Calculated properties

Task: estimate the PET-OMat-S (machine-learned potential) result for HfZrNbN3 (space group P-3m1, No. 164).
Answer: wavenumber of the lowest-lying optical phonon at the Brillouin zone centre (negative if imaginary) 70.65 1/cm

Task: estimate the PBEsol result for ordered BaZr0.5Ti0.5O3 (space group Pmm2, No. 25).
Answer: maximum first-shell bond length around barium 2.994 Å

Task: estimate the PBE+D3(BJ) result for indium monotelluride (space group P6_3/mmc, No. 194) (ε_biax = -2.4% in the (0001) plane).
Answer: strain energy 8.683 meV/atom and ⟨σ∥⟩ (tension positive) -1.619 GPa

Task: estimate the PBEsol result for Pb2FeNbO6 (space group P4/mmm, No. 123) (ε_biax = +1.5% in the (100) plane) (remark: doubtful).
Answer: unit cell dimension c 8.025 Å and maximum first-shell bond length around oxygen 2.033 Å

Task: estimate the LDA result for Ga2AlPAs2 (space group I-4m2, No. 119).
Answer: conduction-band effective mass 0.09 m_e

Q: What does LAK give for IrPtPd2Si4 (space group Pm, No. 6)?
A: The density of electronic states g(E) within roughly 0.2 eV on either side of the Fermi level is 0.215 states/eV per atom.

Q: What does PBE give for thallium pyrovanadate (space group P-3m1, No. 164) (uniaxially strained by +2% along [1-100])?
A: The hole conductivity effective mass (directional harmonic mean) is 0.715 m_e, the strain energy is 0.332 meV/atom and the tension-positive uniaxial stress is 0.254 GPa.

Q: What does SCAN give for VCrSe2 (space group C2/m) (+2% biaxial strain in the (001) plane)?
A: The density of electronic states g(E) within roughly 0.4 eV on either side of the Fermi level is 0.265 states/eV per atom and the largest local spin magnetic moment μ_spin is 3.650 Bohr magnetons.

Task: estimate the HSE06@PBE result for ZnSnGe2O7 (space group C2, No. 5).
Answer: calculated energy band gap 4.1 eV

Q: What does PET-OMat-S (machine-learned potential) give for Pd2GeSi (space group P4mm)?
A: The wavenumber of the lowest-lying optical phonon at the Brillouin zone centre (negative if imaginary) is 100.3 1/cm.

Task: estimate the r2SCAN result for ordered ZnSe0.5Te0.5 (space group R3m, No. 160).
Answer: elastic stiffness coefficient c13 31.95 GPa, elastic stiffness coefficient c33 106.5 GPa, elastic stiffness coefficient c44 23.65 GPa, VRH Poisson's ratio 0.292, polycrystalline longitudinal sound velocity 4.107 km s⁻¹ and isotropic aggregate VS 2.227 km s⁻¹

Q: What does PBE give for RbOs2S6 (space group Fd-3m, No. 227)?
A: The density of electronic states g(E) within roughly 0.4 eV on either side of the Fermi level is 0.954 states/eV per atom.

Task: estimate the PBE result for a nanosheet of In2SSeTe.
Answer: density of electronic states g(E) within roughly 0.2 eV on either side of the Fermi level 0.243 states/eV per atom

Q: What does PBEsol give for a sheet of CuNiO4?
A: The total magnetic moment per atom is 0.1 Bohr magnetons per atom.

Task: estimate the MACE-MPA-0 (machine-learned potential) result for ordered Ru2Ge0.5Si0.5 (space group P-6m2, No. 187).
Answer: cell volume per atom 14 Å^3/atom

Q: What does PET-OMat-S (machine-learned potential) give for Li4SrSe2I2 (space group P4/mmm, No. 123) (under +3% shear between [001] and [100])?
A: The strain energy is 0.640 meV/atom and the shear stress is 0.246 GPa.

Q: What does PBE+D3(BJ) give for silver(I) chloride (space group P6_3mc, No. 186) (remark: doubtful)?
A: The ε∞ (isotropic average) is 4.010 and the isotropically averaged refractive index n(λ → ∞) is 2.003.
In experiments on AgCl (Fm-3m), the refractive index is 2 (rounded). In experiments on AgCl (phase not stated), the electronic permittivity is 4 (from n squared).

Task: estimate the PET-OMat-S+D3(BJ) (machine-learned potential) result for Al3PAs2 (space group P6_3mc, No. 186).
Answer: cell volume per atom 22 Å^3/atom

Q: What does PBE give for KHgSb (space group P6_3/mmc, No. 194) (uniaxially strained by -3% along [1-100])?
A: The strain energy is 4.046 meV/atom and the tension-positive uniaxial stress is -1.287 GPa.

Task: estimate the GLLB-SC result for ordered Hf0.5Zr0.5O2 (space group Pc, No. 7).
Answer: conduction-band effective mass 1.60 m_e

Task: estimate the PBEsol result for CdZnS2 (space group Pm).
Answer: conduction-band effective mass 0.14 m_e

Task: estimate the PET-OMat-S (machine-learned potential) result for KMnAs (space group P4/nmm).
Answer: incompressibility 16 GPa

Task: estimate the PW91 result for LiSbS2 (space group P4/mmm) (remark: doubtful: it includes the strain energy of another functional's geometry).
Answer: ΔEf -0.6 eV per atom

Task: estimate the PBE+U result for K2Na2V2O5 (space group P21/c).
Answer: cell volume per atom 17 Å^3/atom

Q: What does SevenNet-l3i5 (machine-learned potential) give for MnCoNiAl (space group P4mm, No. 99)?
A: The cell volume per atom is 12 Å^3/atom.

Q: What does PBE give for CaHfO2S (space group P4/mmm) (remark: without LO-TO splitting)?
A: The top zone-centre optical mode is 529 1/cm.

Q: What does PET-OMat-S (machine-learned potential) give for HfW2CN2 (space group P3m1) (at 12 GPa)?
A: The cell volume per atom is 11 Å^3/atom.

Q: What does PBEsol give for ordered Hg0.4Zn0.6S0.8Se0.2 (space group R3m, No. 160)?
A: The ΔEf is -0.5 eV per atom.

Q: What does PBE+D3(BJ) give for 1T-tin(IV) selenide?
A: The cell volume per atom is 26 Å^3/atom.
When it is measured, the volume is 25.64 Å³/atom (diffraction).

Task: estimate the PBEsol result for BaScSiH (space group P3m1, No. 156) (constrained to the BaAlSiH lattice).
Answer: calculated energy band gap 0.8 eV

Task: estimate the PBEsol result for AlGa2N3 (space group Cmc21) (+2.4% uniaxial strain along [010]).
Answer: a-axis length 9.404 Å, b-axis length 5.596 Å, unit cell dimension c 5.105 Å, calculated density 5.154 g/cc, average nearest-neighbor distance ⟨dNN⟩ 1.915 Å and shortest center-to-vertex distance in the N coordination polyhedron 1.894 Å

Q: What does r2SCAN give for Ga3N2P (space group P3m1) (+1.2% biaxial strain in the (0001) plane)?
A: The density of electronic states g(E) within roughly 0.4 eV on either side of the Fermi level is 0.037 states/eV per atom, the strain energy is 3.570 meV/atom and the ⟨σ∥⟩ (tension positive) is 3.374 GPa.